Computed values

Mo2CoS4 (001) surface (space group C2/m, #12), 5.4 Å thick | PBE | WF: 5.08 eV
LaLuY2O6 (space group Cm) | r2SCAN | E_f: -3.81 eV atom⁻¹
Pb2Be2MgS5 (space group C2/m) | PBE | average volume per atom: 24.6 Å³ per atom
ZrTi3Si4 (space group Pm, #6), neutral Ti vacancy (VTi) (site 3 of 3), relative to the pure elements, supercell of 32 atoms | PET-OMat-S (machine-learned potential) | formation energy: 3.20 eV
LaYO3 (space group P3m1, #156), -1.2% biaxial strain in the (0001) plane | PBE | calculated largest energy gap near the Fermi level: 4.095 eV | calculated HOMO-LUMO gap: 4.095 eV
GeSiO4 (010) surface (space group P21/c, #14), 6.6 Å thick | PBE | specific surface energy: 0.82 J m-2
2H-WTe2, isolated sheet, layer count 3 | rev-vdW-DF2 | conduction band minimum below the vacuum level: 3.92 eV
Fe2CoNi (space group P4/mmm, #123) | EAM (force field) (remark: doubtful: it relaxed to a cell whose proportions differ from the given one's by over 8%) | bulk modulus K: 157 GPa
AlN (10-10) surface, 13.5 Å thick | r2SCAN+rVV10 | conduction band minimum below the vacuum level: 2.73 eV; vs measured: AlN (P63mc): electron affinity = 1.9 eV
MoSeTe (space group P-3m1, #164), isolated sheet, 1-layer | r2SCAN (remark: doubtful) | conduction band minimum below the vacuum level: 3.39 eV
NiCuSb2 (10-10) surface (space group P-3m1, #164), 7.0 Å thick | AM05 | N(E) within ~0.2 eV of E_F: 0.568 states/eV per atom
Ti2GeSi3 (100) surface (space group C2, #5), 4.2 Å thick | PBEsol | WF: 4.30 eV
GaAlAsSb (11-20) surface (space group P3m1, #156), 6.3 Å thick | PBEsol | conduction band minimum below the vacuum level: 4.66 eV
PdNi5 (space group P2/m, #10) | MACE-MPA-0 (machine-learned potential) | average volume per atom: 11.8 Å³ per atom
alpha-GeSe (space group Pnma) | rev-vdW-DF2 | calculated direct band gap: 0.859 eV; vs measured: smallest direct gap = 1.21 eV (orthorhombic layered, 300 K, photoreflectance)
InGaPSb (space group P3m1), (11-20) surface, 8.4 Å film | PBE | E_vac − E_VBM: 4.96 eV